Pb5S2Se2Te [R-3m], (11-20) surface, 6.5 Å film by PBE => work function 4.18 eV
rock-salt TiN [Fm-3m], (001) surface, 8.4 Å film by BLYP => work function 2.53 eV; vs experiment: TiN (Fm-3m): work function = 3.75 eV
PdTe, (11-20) thin film, approx. thickness 10 Å, Pt instead of the outermost Pd by LDA => work function 5.10 eV
TaSn₂S₅Se, nanosheet by r2SCAN (remark: doubtful) => work function 5.80 eV
monoclinic Mo₆C₅(110) [C2/m], 8.8 Å thick by PBEsol => work function 4.13 eV
monoclinic Zn₂As₃I(001) [C2/c], 15.4 Å thick by LDA => work function 4.98 eV
tetragonal MoB(110) [I4₁/amd], 6.5 Å thick by LDA => work function 4.97 eV
LiAl₃, (111) thin film, thickness: approx. 12 Å by revPBE => work function 3.91 eV
C54 TiGe₂(100), 3.8 Å thick by PBE => work function 4.09 eV
monoclinic Sc₂InN₃(100) [C2/m], 4.8 Å thick by PBE => work function 3.99 eV
W, (110) film, about 11 Å thick, with Ti for the outermost W by PBE => work function 4.36 eV
tetragonal SnCuO₂ [P4mm], nanosheet, 1 ML by rVV10 (remark: doubtful: the k-mesh, or the interpolation on it, may be too coarse) => work function 5.11 eV
HfMoSe₂Te₂, nanosheet by HSE06 (remark: doubtful: this k-mesh is coarse for a metal) => work function 4.67 eV
CoAuSi2 [Pmc21], (110) surface, 9.0 Å film by LDA => work function 5.06 eV
CoPd [R-3m], (10-10) surface, 4.6 Å film by PBE => work function 4.52 eV
trigonal RuCoCu₂(11-20) [P3m1], 6.4 Å thick by PBEsol => work function 4.54 eV
orthorhombic NiSi(100) [Pnma], 7.8 Å thick by vdW-DF-C09 => work function 4.81 eV; vs experiment: NiSi (Pnma): work function = 4.82 eV
MnP-type CrP(010), 4.5 Å thick by PBEsol (remark: doubtful) => work function 4.73 eV
Heusler MnRh2Sn [Fm-3m], (110) surface, 4.4 Å film by PBEsol => work function 4.65 eV
trigonal Te [P3121], (0001) surface, 9.9 Å film by PBE => work function 4.32 eV; vs experiment: Te (A8, P3121): work function = 4.76 eV (photoelectric)
D019 MoCo₃(10-10), 13.3 Å thick by RPBE => work function 4.06 eV
PtNiGeSi, (110) film, about 7 Å thick ({110} on the underlying tetragonal axes), with Hf for the outermost Ge by r2SCAN => work function 3.49 eV
WC-type MoC(11-20), 8.7 Å thick by PBEsol => work function 4.33 eV; vs experiment: MoC (phase not stated): work function = 3.8 eV
TiCuAl2 [P4/mmm], (110) surface, 4.0 Å film by rev-vdW-DF2 => work function 4.23 eV
monoclinic AlBP₂(010) [Cm], 8.3 Å thick by PBE => work function 4.93 eV
NaTh3 [Pm-3m], (111) surface, 14.3 Å film by PBEsol => work function 3.54 eV
tetragonal YVAl₆(100) [I4mm], 6.0 Å thick by LDA => work function 4.23 eV
monoclinic Ru₂GaBi(001) [P2₁], 15.2 Å thick by PBEsol => work function 4.31 eV
MnNi₂, (110) thin film, thickness: approx. 8 Å by PBEsol => work function 4.54 eV
face-centered cubic Mg(311), 6.8 Å thick by r2SCAN+D4 => work function 3.56 eV; vs experiment: Mg (phase not stated): work function = 3.66 eV (relatively uncertain value, photoemission)
trigonal In₂GaSeS₃ [P3m1], nanosheet, 2-layer slab by LDA (remark: doubtful) => work function 4.67 eV
C [R-3m], sheet, 3 layers by PW91 (remark: doubtful) => work function 4.32 eV; vs experiment: C (graphene monolayer, P63/mmc): work function = 4.65 eV (monolayer, ultraviolet photoemission spectroscopy)